DFT results

At the HSE06 level, Ca6GaN5 in P6_3/mcm, no. 193 (same cell size and shape as Sr6GaN5) shows a calculated electronic band gap of 1.67 eV.

At the revPBE level, Ca3Ce3Sn2 in Pmmm, no. 47 shows an electronic DOS in a window of about ±0.2 eV centered on the Fermi energy of 2.499 states/eV per atom, a spin polarization ratio near the Fermi energy of 58.27 % and a largest local magnetic moment (spin contribution) of 0.858 μB.

According to PBE, a free-standing 2D crystal of V2Cl3Br3 (same cell size and shape as Ti2Cl3Br3) has a magnetic moment per atom of 0.50 μB/atom.

At the rigid-ion Morse (force field) level, SrFe2ZrO6 in Imm2, no. 44 shows a lowest Γ-point phonon frequency excluding acoustic modes (imaginary reported as negative) of -165.4 1/cm.

At the PBE level, AlB2-type TiB2 in P6/mmm shows an electronic DOS in a window of about ±0.2 eV centered on the Fermi energy of 0.130 states/eV per atom, a direction-averaged Drude plasma frequency of 3.601 eV, a ħω_p,ab of 3.699 eV, an intraband plasma frequency ωp (E ∥ c) of 3.396 eV, a bulk resistivity × MFP, directional mean of 22.68 10⁻¹⁶ Ω m² and a basal-plane ρλ of 20.87 10⁻¹⁶ Ω m².

According to PW91, SrCaTi2O6 in Cmcm, no. 63 ((001) biaxial strain, ε = -1%) has a reciprocal of the direction-averaged inverse hole effective mass of 1.598 m_e.

According to WC, SrRu2PbO6 in P4/mmm (at 2 GPa) has an electronic DOS in a window of about ±0.2 eV centered on the Fermi energy of 1.022 states/eV per atom.

According to PBEsol, InAlAsSb in Ima2, no. 46 (Cm ordering) has a total energy with respect to the Pm-ordered phase of -1.288 meV/atom.

According to r2SCAN, Ga3AsSb2 in I-4m2, no. 119 has a calculated electronic band gap of 0.28 eV.

At the PET-OMat-S (machine-learned potential) level, rock-salt GaN shows a bulk modulus B0 of 209 GPa. Measurements on it find a bulk modulus of 208 GPa (NaCl type, high-pressure phase, equation-of-state fit, high-pressure X-ray diffraction).

At the PBE+U level, Li4Cu2Mn2O7 in C2/m, no. 12 shows a cell volume per atom of 9.5 A^3/atom.

At the PBEsol level, Pt2Pb7Sn in Cm, no. 8 shows a cell volume per atom of 26.4 A^3/atom.

At the rev-vdW-DF2 level, Sn2WMoSe8 in Imm2 (+2.4% uniaxial strain along [001]) shows a cell volume per atom of 23.2 A^3/atom.

According to LAK, LiHg6Cd in P4/mmm, no. 123 (remark: doubtful: it includes the strain energy of another functional's geometry) has an enthalpy of formation of 0.28 eV atom⁻¹.

According to PBE, TiRuO3 in R3c (-3% biaxial strain in the (0001) plane) has a calculated electronic band gap of 0.25 eV.

At the PET-MAD-S 1.6 (machine-learned potential) level, Mo3Ru3P2 in Pm shows a bulk modulus B0 of 246 GPa.

According to PBEsol, RuCo2Pd in P4/mmm, no. 123 (remark: doubtful) has an enthalpy of formation of 0.27 eV atom⁻¹.

According to PBEsol, a free-standing 2D crystal of TiSSe has an electron work function of 5.61 eV.

At the LDA level, CdSn3Te4 in P-43m, no. 215 (remark: doubtful: the cell is unstable against strain in DFT) shows an elastic tensor component C11 of 33.15 GPa, an elastic tensor component C12 of 35.95 GPa and an elastic tensor component C44 of -33.63 GPa.

At the PBE level, eta2-AlCu shows a shortest Cu nearest-neighbor distance of 2.407 Å.

At the MACE-MPA-0 (machine-learned potential) level, HfZr2SnO8 in Amm2, no. 38 shows a cell volume per atom of 11.7 A^3/atom.

At the PBEsol level, VPt2S3Se3 in P3m1, no. 156 (same cell size and shape as SnPt2S3Se3) shows a magnetic moment per atom of 0.13 μB/atom.

At the MACE-MPA-0 (machine-learned potential) level, Cd4S2SeTe in P3m1, no. 156 (remark: without LO-TO splitting) shows a highest optical phonon frequency at Γ of 257 1/cm.

According to r2SCAN, Zr3Mo2VN6 in P3m1, no. 156 (remark: doubtful: it includes the strain energy of another functional's geometry) has an enthalpy of formation of -1.03 eV atom⁻¹.

At the GW (G0W0@PBE) level, HfZrS4 in P-3m1, no. 164 (biaxially strained by +4.5% in the (0001) plane, cell otherwise fixed) shows a calculated minimum vertical band gap of 2.292 eV.

According to PBEsol, BaLaCo2O6 in P4/mmm (spins ferromagnetic) (remark: doubtful) has a magnetic moment per atom of 0.44 μB/atom. Measurements on Ba0.5La0.5CoO3 (P4/mmm) find a saturation moment per atom of 0.4 μB (5 K, SQUID magnetometry).

According to LDA, AgGaSeTe in P3m1, no. 156 (remark: doubtful: it includes the strain energy of another functional's geometry) has an enthalpy of formation of 0.03 eV atom⁻¹.

According to PBEsol, Ta3Mo2CrN6 in P3m1, no. 156 (biaxially strained by +1% in the (0001) plane, cell otherwise fixed) has an electronic DOS in a window of about ±0.4 eV centered on the Fermi energy of 0.448 states/eV per atom, a strain energy per atom of 4.536 meV/atom and a mean in-plane normal stress in the tension-positive convention of 7.834 GPa.

According to PBE, Ce2Sb in I4/mmm has a cell volume per atom of 29.4 A^3/atom. When Ce2Sb (I4/mmm) is measured, the volume is 30.65 Å³/atom (293 K, diffraction).

At the TPSS level, hcp La in P6_3/mmc, no. 194 ((0001) biaxial strain, ε = +0.8%) (remark: doubtful) shows a Fermi velocity averaged over the Fermi surface of 3.419 10⁵ m/s.

At the PET-OMat-S (machine-learned potential) level, MnFePd3Pt3 in Amm2, no. 38 shows a Hill shear modulus of 68.21 GPa and a VRH Young's modulus of 180.8 GPa.

At the PBEsol level, NiAs in P6_3/mmc, no. 194 (initialized in the wurtzite phase) shows an energy per atom referenced to the Cmc21 structure of 314.9 meV/atom.